First-principles data

Formula  Symmetry  System  Method  Remark  Result  measured
IrNiSn$_{4}$  P4/mmm, no. 123  on the lattice of CoNiSn4  r2SCAN+rVV10  -  theoretical electronic band gap 0.00 eV  -
TaPd2Ga  P4/mmm  -  MACE-MPA-0 (machine-learned potential)  -  Hill shear modulus 58.70 GPa; Young's modulus E in the Hill approximation 157.7 GPa; second-order elastic constant C$_{11}$ 239.3 GPa; second-order elastic constant C$_{12}$ 125.0 GPa; second-order elastic constant C$_{13}$ 137.2 GPa; second-order elastic constant C$_{33}$ 234.2 GPa  -
Bi$_{2}$As$_{3}$P$_{3}$S$_{12}$  Pm, no. 6  -  MS1  doubtful: it includes the strain energy of another functional's geometry  formation energy per atom -0.04 eV per atom  -
ordered Mg$_{0.5}$Zn$_{0.5}$S$_{0.75}$Te$_{0.25}$  P3m1, no. 156  at 2 GPa  r2SCAN0  -  V/N 22.6 Å^3/atom  -
NiCu$_{2}$  P$\bar{3}$m1, no. 164  +2.25% uniaxial strain along [11-20], other dimensions held  HSE06  without LO-TO splitting  highest optical phonon frequency at Γ 242 cm⁻¹  -
BaMgCu$_{2}$P$_{2}$  P$\bar{3}$m1, no. 164  +0.5% biaxial strain in the (11-20) plane  r2SCAN+SOC  -  electronic DOS in a window of about ±0.2 eV centered on the Fermi energy 0.085 states/eV per atom  -
B$_{5}$PAsSb$_{3}$  R3m, no. 160  -  B3LYP  -  theoretical minimum direct band gap 2.316 eV  -
PdZnF$_{4}$  I$\bar{4}$, no. 82  -  CAM-B3LYP  doubtful: it relaxed to a cell whose proportions differ from the given one's by over 8%  V/N 15.6 Å^3/atom  -
tetragonal SrHfO3  I4/mcm  +1% biaxial strain in the (001) plane  DD-RSH-CAM  -  theoretical minimum direct band gap 6.982 eV  SrHfO3 (Pnma): band gap 6.1 eV (film, spectroscopic ellipsometry)
Ni3S  Cmcm  +4.5% biaxial strain in the (001) plane  PET-OMat-S (machine-learned potential)  without LO-TO splitting  highest optical phonon frequency at Γ 402 cm⁻¹  -
Sc$_{3}$Sb$_{2}$S  Immm, no. 71  -  PBEsol  without LO-TO splitting  highest optical phonon frequency at Γ 289 cm⁻¹  -
Rb2HOBr  P21/m  -1% uniaxial strain along [001]  rMS-RPBEl  -  theoretical electronic band gap 3.95 eV  -
Rb$_{3}$BrI$_{2}$  P$\bar{3}$m1, no. 164  on the lattice of K3BrI2  HSE06  -  mean nearest-neighbour distance 3.467 Å; average distance from the Rb site to its 6 nearest neighbors 3.495 Å  -
Zn2SnSiO6  R3  +2.4% biaxial strain in the (11-20) plane  CHGNet 0.3.0+D3(BJ) (machine-learned potential)  -  V/N 10.3 Å^3/atom  -
CdZn4SSe4  R3m  -  vdW-DF3-opt1  -  formation energy per atom -0.66 eV per atom  -
SnSe$_{2}$ (tin diselenide)  R$\bar{3}$m, no. 166  at 6 GPa  rVV10  -  lowest optical phonon frequency at Γ (imaginary shown as negative) 105.2 cm⁻¹  -